Computed values

Q: What does r2SCAN+rVV10 give for tetragonal Li₃BiS₃ [P4/nmm, #129]?
A: The enthalpy of formation is -1.10 eV/atom.

Q: What does r2SCAN give for CaCu3Zn2 [Cmmm]?
A: The enthalpy of formation is -0.20 eV/atom.

Q: What does r2SCAN+rVV10 give for Tl4SrV2O8 [C2]?
A: The enthalpy of formation is -2.12 eV/atom.

Q: What does r2SCAN give for Y3AsS2 [Immm]?
A: The enthalpy of formation is -2.15 eV/atom.

Q: What does r2SCAN give for tetragonal LiTlIn [P4mm, #99]?
A: The enthalpy of formation is -0.19 eV/atom.

Task: estimate the r2SCAN+rVV10 result for hexagonal Na₂LiAuTe₂ [P6̄m2, #187].
Answer: enthalpy of formation -0.83 eV/atom

Task: estimate the PBE result for tetragonal Ca₂Cd₃ [P4/mbm, #127].
Answer: enthalpy of formation -0.29 eV/atom

Q: What does r2SCAN+rVV10 give for orthorhombic SrPr₄Pt₅ [Cmcm, #63]?
A: The enthalpy of formation is -1.10 eV/atom.

Q: What does r2SCAN+rVV10 give for Na2AuAs [Cmcm]?
A: The enthalpy of formation is -0.56 eV/atom.

Q: What does r2SCAN+rVV10 give for trigonal KLi₂ThP₂ [P3̄m1, #164]?
A: The enthalpy of formation is -0.95 eV/atom.

Q: What does r2SCAN give for cubic Li₂PtSb [F4̄3m, #216]?
A: The enthalpy of formation is -0.73 eV/atom.

Task: estimate the r2SCAN result for cubic La₃MgN [Pm3̄m, #221].
Answer: enthalpy of formation -0.71 eV/atom

Q: What does r2SCAN give for monoclinic Ag₂Hg₇P₈Br₆ [C2/m, #12]?
A: The enthalpy of formation is -0.32 eV/atom.

Q: What does r2SCAN+rVV10 give for cubic Cs₂HgTiCl₆ [Fm3̄m, #225]?
A: The enthalpy of formation is -1.89 eV/atom.

Q: What does r2SCAN+rVV10 give for monoclinic K₆Ti₂O₇ [P2₁/c, #14]?
A: The enthalpy of formation is -2.45 eV/atom.

Task: estimate the PBE result for trigonal KRhSeS [P3m1, #156].
Answer: enthalpy of formation -0.73 eV/atom

Q: What does r2SCAN give for orthorhombic Sr₄NiAu [Pmc2₁, #26]?
A: The enthalpy of formation is -0.26 eV/atom.

Q: What does r2SCAN+rVV10 give for rhombohedral Ac₄PbBi₃ [R3̄m, #166]?
A: The enthalpy of formation is -1.10 eV/atom.

Task: estimate the r2SCAN result for rhombohedral Th₂TcAl₃ [R3̄m, #166].
Answer: enthalpy of formation -0.44 eV/atom

Task: estimate the r2SCAN result for cubic LiScPt₂ [Fm3̄m, #225].
Answer: enthalpy of formation -1.02 eV/atom

In the lab, SnF2 (monoclinic, C2/c) shows a formation enthalpy of -649 kJ/mol.
Task: estimate the r2SCAN result for orthorhombic SnF₂ [Fdd2, #43].
Answer: enthalpy of formation -2.36 eV/atom

Task: estimate the r2SCAN result for WB2 [Pmmn].
Answer: enthalpy of formation -0.35 eV/atom

In the lab, PtAl (P213) shows a formation enthalpy of -199.9 kJ/mol (quoted from the de Boer and Pretorius compilations).
Task: estimate the r2SCAN result for B20 PtAl [P213].
Answer: enthalpy of formation -1.11 eV/atom

Q: What does r2SCAN+rVV10 give for orthorhombic CsInCl₄ [Pnma, #62]?
A: The enthalpy of formation is -1.77 eV/atom.

Task: estimate the r2SCAN+rVV10 result for orthorhombic Ba₂NiTiO₅ [Pmmm, #47].
Answer: enthalpy of formation -2.81 eV/atom

Task: estimate the r2SCAN+rVV10 result for orthorhombic RbGaF₄ [Cmcm, #63].
Answer: enthalpy of formation -3.04 eV/atom

Q: What does r2SCAN give for monoclinic Mg₃Ir₂H₅ [Cm, #8]?
A: The enthalpy of formation is -0.44 eV/atom.

Q: What does HSE06 give for tetragonal LiBa₂AgH₆ [P4/mmm, #123]?
A: The enthalpy of formation is -0.44 eV/atom.

Q: What does HSE06+D3 give for PbFCl-type PbIF?
A: The enthalpy of formation is -1.55 eV/atom.

Task: estimate the r2SCAN result for LiThCuP2 [P3m1].
Answer: enthalpy of formation -1.04 eV/atom

Q: What does r2SCAN give for monoclinic ThC₄ [C2/m, #12]?
A: The enthalpy of formation is -0.14 eV/atom.

Q: What does r2SCAN give for Cs2NaLi5S4 [Cm]?
A: The enthalpy of formation is -1.39 eV/atom.